Cs₂NaLiSiO₄ (P1, no. 1) was studied in PBE, where its m_e* equals 0.44 m_0.

Experimentally, the (001) surface of NaBr (Fm-3m) has a surface energy of 0.178 J/m² ((001) face, extrapolated to 0 K, cleavage or contact angle). Within PBE+D3, a NaCl-type sodium bromide(001) slab (14.8 Å slab) (remark: doubtful: it includes the strain energy of another functional's geometry) is found to have a surface energy γ of 0.27 J/m².

Within PET-OMat-S (machine-learned potential), GeSeS (I212121) is found to have an isotropic shear modulus μ (Hill approximation) of 10.45 GPa, a Young's modulus (Voigt–Reuss–Hill average) of 25.60 GPa, a frequency of the highest optical mode at Γ in the computed cell of 363.8 cm^-1 and an energy of mixing ΔE_mix (reference states: GeSe₂ and GeS₂, both in space group I4̄2d) of 3.463 meV/atom.

Within PBEsol, a neutral Ge vacancy (site 2 of 5) in SiGe5N8 (Pm) (28-atom cell, from the pure elements) (remark: doubtful: it includes the strain energy of another functional's geometry) is found to have an energy of formation of 9.21 eV.

Within LDA, the (10-10) surface of RbFeMo2O8 (P-3m1) (4.9 Å film) is found to have a workfunction of 4.99 eV.

Within PBE, a neutral Va_Au center in MoSi2-type AlAu₂ (27-site supercell, μ_Al at the Al-rich limit) is found to have an energy of formation of -0.03 eV.

Mg3H2Cl4 (I4/mmm) was studied in PBE (remark: doubtful: it includes the strain energy of another functional's geometry), where its E_form equals -1.18 eV per atom.

Experiment gives Sb2Se3 (Pnma) a formation enthalpy of -30.5 kcal/mol (298 K, high-temperature calorimetry). Within r2SCAN+D4, orthorhombic antimony selenide (Pnma, no. 62) (remark: doubtful: it includes the strain energy of another functional's geometry) is found to have an E_form of -0.28 eV per atom.

As measured, BaI2 (Pnma) has a volume of 42.18 Å³/atom (diffraction). Within PBE, orthorhombic barium iodide (Pnma, no. 62) is found to have an atomic volume of 44.3 A^3/atom.

Pt₂Al₃ (P3̄m1, no. 164) was studied in vdW-DF-cx, where its electronic DOS in a window of about ±0.2 eV centered on the Fermi energy equals 0.172 states/eV per atom.

The (11-20) surface of ScAlN2 (R3m) (8.2 Å film) was studied in r²SCAN, where its surface energy γ equals 1.57 J/m².

a PtHg₂GaPb₂(112̄0) slab (R3̄m, no. 166) (7.1 Å slab) was studied in SevenNet-0 (machine-learned potential), where its surface energy γ equals 0.36 J/m².

Within r²SCAN, a F_O center in rutile germanium dioxide (P4₂/mnm, no. 136) (on 1 of 16 sublattice sites) is found to have a substitution energy E_sub of 1.42 eV.

a Sn₄GeS₃Te₂(010) slab (R3m, no. 160) (6.2 Å slab) was studied in r²SCAN, where its ionization energy equals 4.63 eV.

Within PBEsol, CuNbO₃ (R3̄c, no. 167) is found to have an E_form of -1.99 eV per atom.

CdIn₂ (C2/m, no. 12) was studied in PBE+D3 (remark: doubtful), where its electronic DOS in a window of about ±0.2 eV centered on the Fermi energy equals 0.479 states/eV per atom and its average band velocity magnitude at E_F equals 11.22 10⁵ m/s.

CdTa2O6 (C2/m) was studied in PBEsol, where its static dielectric constant κ equals 14.8.

A neutral W-on-Nb antisite in NbW4 (I4/mmm) (25-atom cell) was studied in r²SCAN, where its electronic DOS in a window of about ±0.4 eV centered on the Fermi energy equals 0.380 states/eV per atom.

Experiment gives GeSe (Pnma) an electron affinity of 4.27 eV (ionisation energy less the band gap). A sheet of α-GeSe (Pnma) (2 layers) was studied in PW91, where its E_vac − E_CBM equals 3.56 eV.

a HfZrMo₂C₄(010) slab (C2/m, no. 12) (6.3 Å slab) was studied in PBE, where its electronic DOS in a window of about ±0.2 eV centered on the Fermi energy equals 0.524 states/eV per atom.

Within PW91, a neutral Hᵢ center in TaCu (R3̄m, no. 166) (32-site supercell, μ_Cu at the Cu-rich limit) (remark: doubtful: it includes the strain energy of another functional's geometry) is found to have an energy of formation of -0.27 eV.

Within RPBE, the (10-10) surface of HfN (P63/mmc) (10.8 Å film) is found to have an electronic DOS in a window of about ±0.2 eV centered on the Fermi energy of 0.363 states/eV per atom.

Within HSE06@PBE, a sheet of H4CdZnO4 (P2/m) (2 layers) is found to have a calculated band gap of 3.83 eV.

a tungsten digermanide(001) slab (I4/mmm, no. 139) (16.4 Å slab) was studied in PW91 (remark: doubtful: it includes the strain energy of another functional's geometry), where its surface energy γ equals 1.40 J/m².